Computed values

With r2SCAN+rVV10 shifted to the HSE06 gap, we obtain for C7H7N3OS in #2 a direct-transition absorption onset at α = 1 × 10⁴ cm⁻¹ of 3.76 eV, a theoretical onset energy in excess of the band gap Eg of 0.04 eV, a direct-transition absorption onset at α = 10 × 10⁴ cm⁻¹ of 3.97 eV, an α_dir(589 nm) of 0.00 per μm and an ideal solar conversion efficiency of a 0.5 micron thick PV cell without phonon-assisted absorption of 0.4 %. Calculations on Al14MgZn in #38 with r²SCAN yield a V/N of 16 Å3/atom. Calculations on AcSi7P10 in P1 with r²SCAN yield a ρ × λ (worst axis) of 51.3 ×10⁻¹⁶ Ω m². Calculations on Fe4Ru8GaSi3 in R-3m with r²SCAN yield a logarithmic volume derivative of the magnetic moment of 0.40 and an incompressibility K of 259 GPa. Calculations on AgPdPtSn in #216 with r²SCAN yield a shortest Pd–Ag bond length of 2.80 Å, a shortest Pd–Sn bond length of 2.80 Å and a shortest Pt–Ag bond length of 2.80 Å. With r²SCAN, we obtain for CaMnRhSi2 in #119 an unscreened plasma energy of the conduction electrons of 3.66 eV, an unscreened plasma energy (minimum over polarisation directions) of 3.59 eV, a lowest plasmon energy ħω_pl of 16.88 eV, a percentage of solar radiation absorbed by an opaque slab of 48 %, a T_vis of a 10 nm film of 29 % and a spectral width of the hyperbolic regime of 0.00 eV. With r²SCAN, we obtain for Ca2NiPt4Sn3 in #115 an electronic density of states at the Fermi level N(EF) of 0.45 per eV per atom. Calculations on N6ScTi5 in #12 with r²SCAN yield a G-modulus of 195 GPa, an E-modulus of 476 GPa, a Poisson ratio (ν) of 0.22, a crystallographic density Dx of 5.23 g/cm³, an incompressibility K of 281 GPa and a universal anisotropy index A^U of 0.06. Calculations on Ge3Ru2Tm3 in #63 with r²SCAN yield a reflectance at 450 nm of 43 %, a reflectance at 550 nm of 43 %, a reflectance at 633 nm of 45 % and a reflectance at 650 nm of 46 %. With r²SCAN, we obtain for BaInMg2 in #129 an imaginary dielectric function ε2 (interband only) at 3 eV of 8.0 and an imaginary dielectric function ε2 (interband only) at 5 eV of 2.4. Calculations on tin-119 Mössbauer spectra of BiKSn in #186 with r2SCAN+rVV10 yield a Sn Mössbauer isomer shift with respect to CaSnO3 or SnO2 of 2.45 mm/s, a quadrupole splitting (QS) at the Sn site of 1.08 mm/s, a tin electric field gradient (Vzz) of -13.0 ×10²¹ V/m² and an asymmetry parameter η of the Sn EFG tensor of 0.00. Calculations on Ca2LaPt2 in #11 with r²SCAN yield a calcium 3d density of states at the Fermi energy per eV per calcium atom of 0.25, a lanthanum 5d density of states at the Fermi energy per eV per lanthanum atom of 0.74, a lanthanum 4f density of states at the Fermi energy per eV per lanthanum atom of 0.054 and a platinum 5d density of states at the Fermi energy per eV per platinum atom of 0.093. With r²SCAN, we obtain for LaPd8Sr3 in #160 a spectral width of the hyperbolic regime of 0.00 eV and an average interband ε₂ between 800 and 2500 nm of 25. With r²SCAN, we obtain for Ga4PtRh7 in #2 a number of electrons in occupied 4p states per Ga atom of 2.1 and a band center ε_4p − EF of occupied Ga states of -4.17 eV. Calculations on MoSn2Ti5 in #139 with r²SCAN yield an ωp of 2.18 eV, a Fermi velocity vF (rms) of 1.98 ×10⁵ m/s, a bulk resistivity × electron mean free path of 23.5 ×10⁻¹⁶ Ω m², a minimum plasma energy ħω_p of 2.10 eV, a plasma frequency along the direction where it is highest of 2.33 eV and a figure of merit ρλ along the optimal transport axis of 20.2 ×10⁻¹⁶ Ω m². Calculations on Rh12Si5 in #87 with r²SCAN yield a spectral width of the hyperbolic regime of 0.00 eV and an average interband ε₂ between 800 and 2500 nm of 55. Calculations on GdYScSbO7 in Imma with r²SCAN yield a VB1–VB2 splitting in the spin channel of the VBM of 0.25 eV. Calculations on V12Pt3Si in Pmmm with r²SCAN yield a silicon electric field gradient (Vzz) of -0.78 ×10²¹ V/m² and an asymmetry parameter η of the Si EFG tensor of 0.79. Calculations on H6Li3MnNa in #166 with r²SCAN yield a magnetic moment of 0.0 μ_B/atom. Calculations on Al2BiGa4 in #12 with r²SCAN yield a heat of formation of 0.2 eV per atom. Calculations on Cl4CsI in #15 with r2SCAN+rVV10 yield a heat of formation of -1.1 eV per atom. Calculations on Ti2Te3 in P21/m with r2SCAN+rVV10 yield a magnetic polarization J of 0.18 T and a spin polarization P at the Fermi energy of 86 %. Calculations on Nb4Sb2Si in #140 with r²SCAN yield an average QTAIM atomic volume of Nb of 15.9 Å3, an average QTAIM atomic volume of Si of 15.2 Å3 and an average QTAIM atomic volume of Sb of 27.8 Å3. Calculations on In4Rh5Y in #123 with r²SCAN yield an unscreened plasma energy of the conduction electrons of 3.87 eV, an unscreened plasma energy (minimum over polarisation directions) of 3.18 eV, a lowest plasmon energy ħω_pl of 12.34 eV, a percentage of solar radiation absorbed by an opaque slab of 46 %, a T_vis of a 10 nm film of 30 % and a spectral width of the hyperbolic regime of 0.00 eV. Calculations on LaAu5Zn in I-4m2 with r²SCAN yield an unscreened plasma energy of the conduction electrons of 4.20 eV, a lowest plasmon energy ħω_pl of 21.22 eV, a plasmonic quality factor −ε1/ε2 at 633 nm of 0.44, a percentage of solar radiation absorbed by an opaque slab of 37 %, a T_vis of a 10 nm film of 30 % and a spectral width of the hyperbolic regime of 0.00 eV. With r²SCAN, we obtain for Co4La11Mg9 in #65 a cobalt electric field gradient (Vzz) of -2.16 ×10²¹ V/m², an asymmetry parameter η of the Co EFG tensor of 0.78, an unsigned quadrupole coupling constant (QCC) of Co of 21.9 MHz and a highest ν_NQR(Co) of 4.39 MHz. With r²SCAN, we obtain for ZrTa(PO4)3 in R3c a bulk-to-shear modulus ratio of 2.35, a speed of sound (longitudinal) of 6.44 km s⁻¹, a shear wave velocity of 3.36 km s⁻¹, a mean sound speed of 3.76 km s⁻¹, a Debye temperature θD of 455 K and a minimum phonon thermal conductivity of 1.2 W/m-K. With r²SCAN, we obtain for LaO6OsSr2 in #14 a magnetic moment of 0.0 μ_B/atom. Calculations on YAg2Al3 in P6/mmm with r²SCAN yield a Bader partial charge averaged over Y sites of 1.68 e, a Bader partial charge averaged over Ag sites of -1.64 e and a Bader partial charge averaged over Al sites of 0.53 e. Calculations on IrPdSnZn in #119 with r²SCAN yield a Bader partial charge averaged over Ir sites of -1.00 e, a Bader partial charge averaged over Pd sites of -0.41 e, a Bader partial charge averaged over Zn sites of 0.56 e and a Bader partial charge averaged over Sn sites of 0.85 e. With r2SCAN+rVV10, we obtain for Cs3KBr4 in Cmmm a theoretical direct band gap of 4.79 eV. With r²SCAN, we obtain for BiPO4 in P21/m a bulk elastic modulus of 61 GPa. Experiment gives BiPO4 (monazite-type monoclinic (phase II), P21/c) a bulk modulus of 101 GPa (300 K, high-pressure powder XRD).